crystal, space group, system, theory, remark, result, observed
Cd3Al2Si3C2, P-6m2, at 3 GPa, GGA-PBEsol, -, volume 17 Å³ per atom, -
HfNBr, -, sheet, GGA-PBEsol, -, lattice constant a 3.544 Å; lattice constant b 4.115 Å; mean distance to the nearest neighbour 2.324 Å; height between the outermost atoms 5.845 Å; shortest distance from N to its first shell of neighbours 2.125 Å; longest distance from N to its first shell of neighbours 2.127 Å, -
InAg7O4, P2/m, -, MACE-MPA-0 (machine-learned potential), -, volume 19 Å³ per atom, -
TaWO4, Cmmm, -, r²SCAN, doubtful: it includes the strain energy of another functional's geometry, energy of formation -2.4 eV per atom, -
Li3Ag2, P4/mmm, -, SCAN, -, density of states within about 0.2 eV of the Fermi level 0.295 states/eV per atom, -
Mg2SiO4, C2/m, at 7.5 GPa, r²SCAN, -, density 3.341 g/cm³; mean distance to the nearest neighbour 1.752 Å; shortest distance from Mg to another atom 1.978 Å, "Mg2SiO4 (forsterite, Pnma) at ambient pressure: density 3.222 g/cm³ (298 K, specific gravity)"
CuAuSn, I4/mmm, -, PET-OMat-S (machine-learned potential), -, energy of formation -0.1 eV per atom, -
CaSn, Cmcm, -, PET-OMat-S (machine-learned potential), -, volume 31 Å³ per atom, -
WMo2, P-3m1, +3.6% (0001) biaxial strain, GGA-PBEsol, -, volume 16 Å³ per atom, -
Cs3NbAl2B3, P-62m, -, PET-OMat-S (machine-learned potential), without LO-TO splitting, top optical phonon 565 cm⁻¹, -
hexagonal BaTiO3, P6_3/mmc, -3% (0001) biaxial strain, GGA-PBE, -, volume 13 Å³ per atom, "unstrained BaTiO3 (P63/mmc): volume 13.21 Å³/atom (296 K, diffraction)"
wurtzite SiC, -, B4-type starting model, MEAM (force field), -, elastic Debye temperature 1018 K, SiC (phase not stated): Debye temperature 1200 K (298 K)
ZrMoS4, P-6m2, -, r²SCAN+rVV10, -, elastic constant C44 8.16 GPa; Poisson's ratio (Hill average) 0.287, -
TiAs, Fm-3m, -3% (001) biaxial strain, WC, -, volume 16 Å³ per atom, -
SrCdDySbO6, F-43m, -, GGA-PBE, -, energy of formation -2.1 eV per atom, -
RuRh, Pm-3m, -, MACE-MPA-0 (machine-learned potential), -, energy of formation 0.5 eV per atom, -
SnPt3S4Se4, P2/m, -, rev-vdW-DF2, doubtful: the gap is so narrow that the bands may be crossed or inverted, calculated smallest direct gap 0.559 eV, -
EuTe, Fm-3m, -, r²SCAN+D4, -, net moment 3.5 μB per atom, -
Hf2ZrNbO8, Pmm2, +2% (001) biaxial strain, PET-OMAD-S (machine-learned potential), -, "energy relative to the unstrained cell 15.52 meV/atom; mean in-plane stress, positive in tension 11.11 GPa", -
GaSc3O6, R-3, -, GGA-PBE, -, volume 12 Å³ per atom, -
Sc3RuIr2P3, Amm2, "(010) in-plane biaxial strain of +2%, no out-of-plane cell relaxation", DFT-LDA, -, "density of states within about 0.2 eV of the Fermi level 0.519 states/eV per atom; energy relative to the unstrained cell 16.82 meV/atom; mean in-plane stress, positive in tension 8.768 GPa", -
Ge3Hf3N8, P-6, -, GLLB-SC, -, mean electron mass 0.34 electron masses, -
LiSbTe2, R-3m, -2% (0001) biaxial strain, HSE06@PBE, -, calculated band gap 1.0 eV, -
ordered VW0.5Mo0.5S4, P-6m2, +0.75% (0001) biaxial strain, rev-vdW-DF2, -, net moment 0.1 μB per atom, -